cubic Hf4ReOs3 [Im-3m, no. 229]; BEEF-vdW; ΔHf: -0.61 eV atom⁻¹
tetragonal Ta9S [P4/nmm, no. 129]; r2SCAN+rVV10; ΔHf: -0.21 eV atom⁻¹
tetragonal YSc2PbN [P4/mmm, no. 123]; r²SCAN; ΔHf: -1.14 eV atom⁻¹
CsMoTcO7 [Pmn21]; r2SCAN+U+rVV10; ΔHf: -1.87 eV atom⁻¹
orthorhombic CaMgMnO4 [Pmc2_1, no. 26]; r2SCAN+U; ΔHf: -2.67 eV atom⁻¹
monoclinic Ag2In2Se3S [C2, no. 5]; r2SCAN+rVV10; ΔHf: -0.51 eV atom⁻¹
cubic PdSn2 [F-43m, no. 216]; r²SCAN; ΔHf: -0.28 eV atom⁻¹; vs lab value: PdSn2 (I41/acd): formation enthalpy -0.518 eV per atom (at 300 K, by direct drop calorimetry)
TiGe [Cmcm]; r²SCAN; ΔHf: -0.63 eV atom⁻¹
Ru4ZnGeSi3 [Cmcm]; r²SCAN; ΔHf: -0.44 eV atom⁻¹
triclinic RbK6Mo3O13 [P-1, no. 2]; r2SCAN+U; ΔHf: -2.07 eV atom⁻¹
Al2VO4 [Imma]; r2SCAN+U; ΔHf: -3.01 eV atom⁻¹
orthorhombic MgB2C2 [Pnnm, no. 58]; r²SCAN; ΔHf: -0.23 eV atom⁻¹
monoclinic Mg3Cr2F12 [P2_1/c, no. 14]; r²SCAN; ΔHf: -3.46 eV atom⁻¹
Zn3Al2Sn3As8 [I-43m]; r2SCAN+rVV10; ΔHf: -0.29 eV atom⁻¹
tetragonal Mg15PtO16 [P4_2/mmc, no. 131]; r2SCAN0; ΔHf: -2.10 eV atom⁻¹
rhombohedral Li6Cu7 [R-3m, no. 166]; r²SCAN; ΔHf: -0.04 eV atom⁻¹